Formula  Space group  System  Functional  Remark  Result  observed
Mg4VN4  P-43m  -  DFT-PBEsol  -  lowest zone-centre optic mode frequency (negative when imaginary) 181.8 cm-1  -
wurtzite AlP  #186  +2% uniaxial strain parallel to [1-100]  DFT-PBEsol  -  strain-induced change in total energy 3.094 meV atom⁻¹; uniaxial stress (tension positive) 2.398 GPa  -
Al3PAs2  Imm2  -  GFN1-xTB (tight binding)  -  Hill-averaged shear modulus G_H 31.85 GPa; E_VRH 82.71 GPa; ν (Hill average) 0.298; Vickers hardness H_V from an empirical formula 4.810 GPa; isotropic aggregate V_P 5.734 km s⁻¹; isotropic aggregate V_S 3.075 km s⁻¹  -
Sn2S3Se  -  sheet  HSEsol  -  theoretical lowest direct band-gap energy E_dir 1.866 eV  -
Ba2MgCl4I2  I4/mmm  -  DFT (LDA)  -  m_e* 0.41 m_e  -
Cs3MgBr5  I4/mcm  -  DFT-PBEsol  -  enthalpy of formation -1.85 eV/atom  -
VMnB4  Pmmm  +2.4% biaxial strain in the (100) plane  MACE-MPA-0 (machine-learned potential)  -  strain-induced change in total energy 13.17 meV atom⁻¹; average in-plane normal stress (+ tensile, − compressive) 10.94 GPa  -
CsBiRe2O8  #164  under biaxial strain of -1.5% in the (0001) plane  DFT (LDA)  -  mean density of states in a window of roughly ±0.4 eV centred on E_F 0.423 states/eV per atom  -
LiPN2  #122  under biaxial strain of -0.5% in the (001) plane  DFT-PBE  -  theoretical lowest direct band-gap energy E_dir 4.637 eV  -
CdSnS2  P4/nmm  -  rSCAN  doubtful: it includes the strain energy of another functional's geometry  enthalpy of formation -0.38 eV/atom  -
CaH4HgO4  -  2D sheet  HSE03  -  theoretical band gap 3.04 eV  -
Hg2MgSTe2  #44  -1% uniaxial strain parallel to [100]  DFT-PBEsol  -  theoretical band gap 0.00 eV  -
galena (PbS)  #225  1 GPa  DFT-r2SCAN  -  hole effective mass (harmonic mean over directions) 0.141 m_e; m.p. 1546 K  PbS (Fm-3m) at ambient pressure: hole mass 0.1 m_e; PbS (galena, Fm-3m) at ambient pressure: melting point 1113 °C
Ba2SrZr2SnO9  #156  under biaxial strain of +2% in the (0001) plane  DFT-PBE  -  lattice parameter a 6.055 Å; c-axis length 7.165 Å; crystal density 5.893 g/cm³; mean nearest-neighbour distance 2.277 Å; shortest center-to-vertex distance in the Sr coordination polyhedron 2.903 Å; maximum first-shell bond length around strontium 3.028 Å  -
ordered TiGe0.5Si1.5  #13  under biaxial strain of +3% in the (001) plane  DFT-PBE  -  mean density of states in a window of roughly ±0.4 eV centred on E_F 0.372 states/eV per atom  -
TiWCo6  #123  -  EAM (force field)  -  average volume per atom 12.5 Å3/atom  -
PbWS2Te2  #156  -  rev-vdW-DF2  -  average volume per atom 24.1 Å3/atom  -
ordered SrZr0.5Ti0.5O3  #87  under biaxial strain of +0.75% in the (001) plane  rigid-ion Morse (force field)  -  strain-induced change in total energy 1.190 meV atom⁻¹; average in-plane normal stress (+ tensile, − compressive) 1.925 GPa  -
AuAg3In  #160  -  DFT-r2SCAN  doubtful  mean density of states in a window of roughly ±0.2 eV centred on E_F 0.318 states/eV per atom  -
Fe6GaSn  P4/mmm  at 10 GPa  DFT-r2SCAN  -  total magnetic moment per atom 1.80 Bohr magnetons per atom  -
ordered Ga0.25Al0.75N  #115  under biaxial strain of -3.6% in the (110) plane  DFT-r2SCAN  -  strain component in the direction normal to (110) 3.519 %  -
wurtzite AlN  #186  -  SevenNet-0 (machine-learned potential)  -  average volume per atom 10.6 Å3/atom  volume 10.43 Å³/atom (diffraction)
ordered Ge0.125Si0.875  #115  under biaxial strain of -2% in the (001) plane  DFT-PBE  -  strain component in the direction normal to (001) 1.477 %  -
FeIr2In7  #42  -  DFT-PBE  -  total magnetic moment per atom 0.21 Bohr magnetons per atom  -